DFT results

the learned potential PET-OMATPES, at its own relaxed structure and not DFT's gives tetragonal LiCrVO6 (I-4) a volume, as a learned potential alone relaxes it of 21.68 Å³ per atom, a formation energy, as a learned potential alone relaxes it of -2.072 eV per atom and an energy above rivals, as a learned potential alone relaxes it of 76 meV per atom.
r2SCAN+rVV10 predicts that tetragonal EuS2 (I4/mcm) has a density of 5.43 g/cm³, an energy above competing phases of 81 meV/atom, a cohesive energy of 4.52 eV/atom and a states at Fermi level of 0.08 per eV per atom.
r2SCAN+U gives rhombohedral SrBiO3 (R-3) a formation energy of -2.1 eV per atom.
HSE06 hybrid DFT predicts that SrCuCrF7 (C2/c) has a largest atomic moment of 2.39 μB, a magnetisation of 0.00 T and a lead of parallel spins over the best other order of -6 meV per magnetic atom.
r2SCAN+rVV10 predicts that orthorhombic RbPbI3 (Cmcm) has a density of 5.21 g/cm³, an energy above competing phases of 7 meV/atom and a cohesive energy of 2.80 eV/atom.
r2SCAN meta-GGA gives cubic Y6Co6Ni16Al (Fm-3m) a density of 7.52 g/cm³, an energy above competing phases of 26 meV/atom, a cohesive energy of 4.81 eV/atom and a states at Fermi level of 0.47 per eV per atom.
r2SCAN+rVV10 predicts that orthorhombic TlCuMn2Te3 (Cmme) has a volume of 27 Å³ per atom.
r2SCAN meta-GGA predicts that β-tin Si (I41/amd) has a volume of 15 Å³ per atom. Measurements on Si (Fd-3m) find a volume of 20.02 Å³/atom (298 K, diffraction).
r2SCAN meta-GGA predicts that LuRuB2 (Pnma) has a magnetic moment of 0.0 μB per atom.
r2SCAN meta-GGA gives tetragonal TiO2 (I4/mmm) a volume of 12 Å³ per atom. When TiO2 (P42/mnm) is measured, the volume is 10.41 Å³/atom (diffraction).
r2SCAN+U gives orthorhombic CaFeO3 (Imma) a magnetic moment of 0.8 μB per atom.
r2SCAN meta-GGA gives orthorhombic CrFe2Ge2Sb (Amm2) a calculated band gap of 0.0 eV.
r2SCAN meta-GGA gives layered hexagonal MgMoN2 a density of 6.38 g/cm³, an energy above competing phases of -217 meV/atom and a cohesive energy of 5.30 eV/atom.
r2SCAN meta-GGA gives cubic Mn3PtGe (P213) a largest atomic moment of 3.93 μB, a magnetisation of 1.83 T, a size of the spin polarisation at Fermi level of 61 % and a lead of parallel spins over the best other order of 24 meV per magnetic atom.
DFT (PBEsol) gives trigonal V4CoGe3 (P-31m) a density of 7.53 g/cm³ and a states at Fermi level of 0.75 per eV per atom.
r2SCAN+U, harmonic predicts that hexagonal TiOF2 (P-6m2) has a lowest optical phonon at Γ (negative if imaginary) by r2SCAN+U of 16 cm⁻¹, a highest phonon at Γ without the LO shift by r2SCAN+U of 878 cm⁻¹, a lowest phonon among the waves that double the cell (negative if imaginary) by r2SCAN+U of -32 cm⁻¹, a most imaginary phonon (negative, or 0 if there is none) by r2SCAN+U of -32 cm⁻¹ and a top of the phonon spectrum by r2SCAN+U of 986 cm⁻¹.
HSE06 hybrid DFT gives orthorhombic BaH2 (Pnma) a calculated band gap of 3.8 eV.
r2SCAN meta-GGA predicts that monoclinic V2F5 (C2/c) has a largest atomic moment of 2.09 μB, a magnetisation of 0.67 T and a lead of parallel spins over the best other order of 3.6 meV per magnetic atom.
HSE06 hybrid DFT gives tetragonal NaLiO (P4/nmm) a calculated least direct gap of 5.18 eV.
a test of r2SCAN+U's magnetic order (no splitting calculated) gives monoclinic FeVO3(OH) (P21/c) a mean altermagnetic splitting in HSE06 of 0.000 eV.
r2SCAN meta-GGA gives Nb3Se4 (P63/m) a magnetic moment of 0.0 μB per atom.
r2SCAN meta-GGA gives rhombohedral Hf2ZrFe5 (R-3m) a volume of 15 Å³ per atom.
rev-vdW-DF2 gives BIBO (BiB3O6) a formation energy of -2.3 eV per atom.
r2SCAN+rVV10 predicts that tetragonal NaAgIn2Te4 (I-4) has a density of 5.10 g/cm³, an energy above competing phases of 29 meV/atom and a cohesive energy of 2.95 eV/atom.